Simulation summary

| Crystal | Space group | Method | Result | expt. |
|---|---|---|---|---|
| Cs5Pb2S4 | C2/m | r²SCAN+rVV10 | mean Bader basin volume (Cs) 39.5 Å³; mean Bader basin volume (Pb) 34.3 Å³; mean Bader basin volume (S) 38.0 Å³ | - |
| AgNiTe | F-43m | DFT-r2SCAN | electrons per atom (filled shells, Ag 4d) 9.8; band centre from the Fermi level (filled shells, Ag 4d) -4.78 eV; electrons per atom (filled shells, Ni 3d) 9.0; band centre from the Fermi level (filled shells, Ni 3d) -1.47 eV; electrons per atom (filled shells, Te 5s) 1.8; band centre from the Fermi level (filled shells, Te 5s) -12.35 eV | - |
| CdCeAsN | P4/nmm | DFT-r2SCAN | mean electron mass 6.10 m_e | - |
| Ga₃AuCa₃ | C2/m | DFT-r2SCAN | electrons per atom (filled shells, Au 5d) 9.6; band centre from the Fermi level (filled shells, Au 5d) -4.91 eV; electrons per atom (filled shells, Ga 4s) 1.4; band centre from the Fermi level (filled shells, Ga 4s) -6.06 eV; electrons per atom (filled shells, Ga 4p) 2.9; band centre from the Fermi level (filled shells, Ga 4p) -1.88 eV | - |
| Ag₄Sc | I4/mmm | DFT-r2SCAN | volume 18.2 Å³/atom | Ag4Sc (I4/m): volume 17.58 Å³/atom (diffraction) |
| Ca5Pt4Au | P4/mmm | DFT-r2SCAN | absorption of a small sphere in water (400 to 700 nm) 30 μm²/μm³; absorption of a small sphere in water (700 to 1350 nm) 3.0 μm²/μm³ | - |
| Ir₂CuO₆ | P321 | DFT-r2SCAN | log moment slope with log volume 1.42; hydrostatic bulk modulus 247 GPa | - |
| TaON (tantalum oxynitride) | I4₁md | DFT-r2SCAN | electron mass (in the ab plane) 0.29 m_e; electron mass (along c) 2.3 m_e | - |
| Ti5Si2Sb2 | Cmce | DFT-r2SCAN | unscreened plasma energy of free electrons 1.83 eV; least unscreened plasma energy over polarisations 1.75 eV; lowest plasmon 18.09 eV; sunlight absorbed by an opaque piece 48 %; daylight through a 10 nm film 30 %; width of hyperbolic range 0.00 eV | - |
| CoUSbH₂ | P6₃/mmc | DFT-HSE06 | calculated band gap 0.00 eV | - |
| Ga₂ZnCuIr₂Zr₃ | Amm2 | DFT-r2SCAN | volume 16.8 Å³/atom | - |
| CrLi₂F₆ | P2₁/c | r²SCAN+U | site moments (Cr) 1.64 μB | - |
| CuPdNiSb | F-43m | DFT-r2SCAN | unscreened plasma energy of free electrons 6.57 eV; lowest plasmon 14.82 eV; sunlight absorbed by an opaque piece 40 %; daylight through a 10 nm film 35 %; mean interband ε2 from 800 to 2500 nm 7.1 | - |
| AuSc₄C₂P | P-6m2 | DFT-r2SCAN | band centre from the Fermi level (filled shells, P 3p) -2.45 eV | - |
| PbZrV2O8 | P-3m1 | DFT-r2SCAN | distance to the next valence band 0.06 eV | - |
| CuLi₅S₃ | C2/c | DFT-r2SCAN | mean Bader basin volume (Li) 3.4 Å³; mean Bader basin volume (Cu) 15.5 Å³; mean Bader basin volume (S) 33.8 Å³ | - |